DFT results

Q: What does GGA-PBEsol give for Co₆Hf₄InMg₃ (space group Pm, monoclinic)?
A: The mean atomic volume is 16 Å3/atom.

Q: What does PET-OMat-S (machine-learned potential) give for AlMnB (space group C2/m, monoclinic) (+1.2% (001) biaxial strain)?
A: The mean atomic volume is 11 Å3/atom.

Q: What does MACE-MPA-0 (machine-learned potential) give for Sn₃Co₂ (space group P4̄c2, tetragonal) (+2% (001) biaxial strain)?
A: The mean atomic volume is 18 Å3/atom.

Q: What does GGA-PBEsol give for PbRuBa₂S₆ (space group P4/mmm, tetragonal) (under an applied pressure of 3 GPa)?
A: The mean atomic volume is 23 Å3/atom.

Q: What does GGA-PBEsol give for Co2Al3 (space group P-3m1) (-1% biaxial strain in the (11-20) plane)?
A: The mean atomic volume is 13 Å3/atom.

When unstrained URh2Si2 (I4/mmm) is measured, the volume is 16.08 Å³/atom (diffraction).
Q: What does GGA-PBEsol give for URh2Si2 (space group I4/mmm) (+2.4% biaxial strain in the (110) plane)?
A: The mean atomic volume is 16 Å3/atom.

Q: What does HSE give for PbIn₂C (space group P6₃/mmc, hexagonal)?
A: The mean atomic volume is 21 Å3/atom.

Q: What does MACE-MPA-0 (machine-learned potential) give for PtCo₃Fe₃Mn (space group Pmm2, orthorhombic)?
A: The mean atomic volume is 12 Å3/atom.

Task: estimate the GGA-PBEsol result for HfNb2Ga4 (space group Immm).
Answer: mean atomic volume 17 Å3/atom

Task: estimate the GGA-PBEsol result for TcCsBr₆ (space group R3̄m, rhombohedral).
Answer: mean atomic volume 33 Å3/atom

Experiment gives unstrained Bi2O3 (P-421c) a volume of 16.88 Å³/atom (diffraction).
Task: estimate the HSE result for bismuth(III) oxide (space group P4̄2₁c, tetragonal) (ε_[110] = +0.5%, uniaxial).
Answer: mean atomic volume 18 Å3/atom

Task: estimate the SevenNet-0 (machine-learned potential) result for BiZrEr (space group P4/nmm, tetragonal) (under an applied pressure of 3 GPa).
Answer: mean atomic volume 26 Å3/atom